Computed values

1. LaNi₂Ge₂ (space group #139), (100) facet, 8.3 Å film: PBEsol surface formation energy 1.41 J/m2
2. Mo, substitutional lead impurity (PbMo), 3.12% Pb: PBE mean density of states in a window of roughly ±0.4 eV centred on E_F 0.634 states/eV per atom
3. GaAlN₂ (space group #26), (010) facet, 10.9 Å film: PBE (remark: doubtful: it includes the strain energy of another functional's geometry) surface formation energy 1.67 J/m2
4. NaLaTi₂O₆ (space group #121): PBE V/N 11.8 Å³ per atom
5. Li₂VAlO₄ (space group #59), neutral lithium vacancy (Vac_Li), 32-atom cell: PBE0 (remark: doubtful) calculated largest energy gap near the Fermi level 2.150 eV
6. bcc Fe (space group #229): WC net magnetic moment μ 2.14 μB per atom; vs expt.: saturation moment per atom = 2.22 μB (ground state)
7. RbKSe₃ (space group #1): PBEsol a-axis lattice constant 6.552 angstrom, lattice constant b 6.558 angstrom, c-axis length 7.562 angstrom
8. Ti₂GaAl (space group #47): PBEsol mean density of states in a window of roughly ±0.2 eV centred on E_F 0.816 states/eV per atom, Voigt–Reuss–Hill shear modulus 72.54 GPa, polycrystalline Young's modulus (Hill) 182.5 GPa
9. LaCeO2Te (space group I4mm): PBE+U max. atomic spin moment m_s 0.975 Bohr magnetons
10. T2-MgAl2C2 (space group P-3m1), (10-11) surface, 5.2 Å film: r²SCAN surface formation energy 1.61 J/m2
11. LiCl, (110) slab, about 7 Å thick: PBE CBM depth below vacuum 1.67 eV
12. MoVS₄ (space group #187), substitutional iodine impurity at the sulfur site (I_S) (next to 3 Mo), 1 in 16: r2SCAN+D3(BJ) mean density of states in a window of roughly ±0.4 eV centred on E_F 0.241 states/eV per atom, spin polarization near E_F -40.54 %, total magnetic moment per cell 3.199 Bohr magnetons, max. atomic spin moment m_s 0.748 Bohr magnetons
13. ZrO2 (space group P42/nmc), (100) surface, 8.9 Å film: PBE (remark: doubtful: it includes the strain energy of another functional's geometry) surface formation energy 1.29 J/m2; vs expt.: ZrO2 (tetragonal, P42/nmc): mean surface energy = 0.9 J/m² (powder, nanostructure, surface enthalpy, nanocrystalline, area from XRD crystallite size, oxide melt solution calorimetry)
14. InTe (space group P-6m2), sheet, 1 layer: PBE+D3(BJ) mean nearest-neighbour (NN) spacing 2.815 angstrom, out-of-plane distance between the outermost atoms 5.596 angstrom, a-axis lattice constant 4.293 angstrom
15. K₃Au₃Sb₂ (space group #166): LDA V/N 27.1 Å³ per atom; vs expt.: volume = 29.83 Å³/atom (diffraction)
16. W₂SSe₃ (space group #10), atomically thin sheet, 1 layer: LDA (remark: doubtful) CBM depth below vacuum 3.68 eV